First-principles data

ordered In₀.₂₅Al₀.₇₅P in No. 115, neutral In on the Al site (site 1 of 4), 32-atom cell, from the pure elements by MACE-MPA-0+D3(BJ) (machine-learned potential) => defect formation enthalpy ΔH_f 0.90 eV
HfRuSi (010) surface in No. 62, 8.1 Å film by r2SCAN+SOC => mean density of states in a window of roughly ±0.2 eV centred on E_F 0.664 states/eV per atom
CdGa₂GeO₆ (001) surface in No. 15, 7.9 Å film by PBEsol => ionization energy 6.71 eV
Ga₃NPAs in No. 156, neutral H at an interstitial site, 48-atom cell, from the pure elements by MS-B86bl (remark: doubtful: it includes the strain energy of another functional's geometry) => defect formation enthalpy ΔH_f -0.07 eV
Ag₄CuIn in No. 38 by MS-PBEl (remark: doubtful: it includes the strain energy of another functional's geometry) => formation energy 0.04 eV per atom
stannite Cu2HgGeS4 in I-42m, (100) surface, 10.9 Å film by HSE12 => electron affinity χ 6.37 eV
Hf5Te4 in I4/m, (110) surface, 22.5 Å film by HSE06 => mean density of states in a window of roughly ±0.2 eV centred on E_F 0.411 states/eV per atom
Al₅N₄P in No. 44 by TM => mean density of states in a window of roughly ±0.4 eV centred on E_F 0.051 states/eV per atom
Pd₅SnSe₂, substitutional Mn impurity at the Pd site (10-fold site) in a sheet, 1 in 20 by r2SCAN+rVV10 (remark: doubtful: the moment doesn't fit the electron count, so bands are partly filled on this k-mesh) => net spin magnetic moment per cell 3.702 μ_B, highest spin moment of any atom 3.957 μ_B
Y2Co2In in C2/c by LDA => calculated band gap E_g 0.00 eV
Cd₃S₂Te (010) surface in No. 43, 12.8 Å film by r2SCAN+D4+SOC (remark: doubtful: it includes the strain energy of another functional's geometry) => E_surf 0.41 J/m²
MgAg₂InF₇ weberite, substitutional Hg impurity at the In site, 1 in 4 by PBEsol => net spin magnetic moment per cell 1 μ_B, highest spin moment of any atom 0.261 μ_B
TiAl₃N₄ (100) surface in No. 139, 4.1 Å film by r²SCAN => E_surf 1.52 J/m²
Ta₂Nb₃Ni in No. 166 by BEEF-vdW => mean density of states in a window of roughly ±0.4 eV centred on E_F 1.048 states/eV per atom
CsCeCuS₃ in No. 63, substitutional Pr impurity at the Ce site, 1 in 6 by SevenNet-0+D3(BJ) (machine-learned potential) => substitution energy 0.35 eV
RbCaCO₃F (112̄0) surface in No. 187, 7.7 Å film by PBEsol => E_surf 0.44 J/m²
Ag₇Al₃ (100) surface in No. 2, 7.8 Å film by HSE06 => calculated band gap E_g 0.00 eV
orthorhombic La2CoO4 in Cmce, N substituting for O (6-fold site), 1 in 16 by HSE03 (remark: doubtful) => net spin magnetic moment per cell 9 μ_B
BiAs₃Se₆ (100) surface in No. 11, 21.9 Å film by r²SCAN => ionization energy 5.34 eV
PdNiCu₂ (112̄0) surface in No. 166, 5.2 Å film by HSE06 => total magnetic moment per atom 0.25 μ_B/atom
Mg₂Ru₂Sn (100) surface in No. 127, 13.2 Å film by r²SCAN => mean density of states in a window of roughly ±0.2 eV centred on E_F 0.850 states/eV per atom
BaAg₂SiSe₂Te₂ in No. 42 by HSE06 => calculated lowest direct band-gap energy E_dir 1.443 eV
MgY₃N (101̄0) surface in No. 167, 5.9 Å film by SevenNet-l3i5 (machine-learned potential) (remark: doubtful) => E_surf 0.82 J/m²
Cu₂ZnSiS₂Te₂ in No. 5, substitutional Se impurity at the S site, 1 in 8 by LDA (remark: doubtful: it includes the strain energy of another functional's geometry) => substitution energy 0.58 eV
ScNi₂AsO₆ in No. 146, substitutional Cd impurity at the Sc site, 1 in 4 by r²SCAN => calculated width of the largest electronic gap close to E_F 2.038 eV
ordered ReS₀.₅Se₁.₅ in No. 2 by rVV10 => V/N 21.0 A^3/atom
LaScCu₄ in No. 191 by PBEsol => calculated band gap E_g 0.00 eV
Ni₁₂AlAgCu₂ in No. 2 by PBEsol (remark: doubtful: it relaxed to a cell whose proportions differ from the given one's by over 8%) => formation energy -0.02 eV per atom
Na3TeF in Pm-3m by r²SCAN (remark: doubtful) => 193 nm extinction coefficient 1.637
ZrSeS in Imma by evGW0@r2SCAN => calculated band gap E_g 0.87 eV [observed: ZrSeS (alloy, P-3m1): band gap 1.32 eV (optical absorption)]
PtSn₄ in No. 125 by LDA (remark: doubtful) => mean density of states in a window of roughly ±0.2 eV centred on E_F 0.437 states/eV per atom
Ga₂Al₂P₃As (112̄0) surface in No. 156, 7.8 Å film by r²SCAN => E_surf 0.80 J/m²